Computed values

Formula, Symmetry, Case, Functional, Remark, Result, measured
Co, -, "(111) film, about 8 Å thick, with Rh for the outermost Co", PBE+rVV10L, -, work function 5.27 eV, -
HfNbN₂ (112̄0) surface, "P3̄m1, #164", 4.5 Å film, LDA, -, mean distance to the nearest neighbour 2.037 Å; distance between the film's outermost nuclei 2.931 Å; shortest distance between two atoms 1.970 Å, -
MoSSe, "Pm, #6", -, LDA, -, calculated widest gap near the Fermi level 0.599 eV; calculated gap between filled and empty levels 0.599 eV, "MoSSe (P3m1): band gap 1.96 eV (film, 1 layer, 13 K, scanning tunnelling spectroscopy)"
ordered W₀.₅Mo₀.₅Se₁.₅Te₀.₅, -, sheet, PBE, -, lattice constant a 3.373 Å; lattice constant b 5.837 Å; mean distance to the nearest neighbour 2.574 Å; height between the outermost atoms 3.557 Å; mean distance from Te to its 3 nearest neighbours 2.720 Å, -
WS₂, -, "neutral V_S in a sheet, 36-atom cell", PBEsol, -, height between the outermost atoms 3.253 Å; mean outward shift of the defect site's first shell of neighbours -0.022 Å; largest shift of a host atom 0.092 Å, -
KO₃Br (112̄0) surface, "R3m, #160", 11.8 Å film, PBEsol, -, calculated band gap 4.01 eV, -
TiSi, -, "(100) film, about 11 Å thick, with Nb for the outermost Ti", r²SCAN, -, work function 3.74 eV, -
RbInBr₄ (010) surface, "P2₁/c, #14", 10.8 Å film, HSE06@PBE, -, electron affinity 4.10 eV, -
MoSi4C5, P3m1, "N substituting for C (site 3 of 5), 1 in 20", PBE, -, density of states within about 0.4 eV of the Fermi level 0.256 states/eV per atom, -
Zn₂GeO₄ (110) surface, "I4̄2d, #122", 12.6 Å film, HSE06@PBE, -, electron affinity 5.17 eV, -
Bi₃SbTe₆, "Pm, #6", -, HSE06@PBE, -, calculated smallest direct gap 0.493 eV, -
ZrSnTe₄, "P2/m, #10", "sheet, 1 layer", PBE+D3(BJ), doubtful, density of states within about 0.2 eV of the Fermi level 0.328 states/eV per atom, -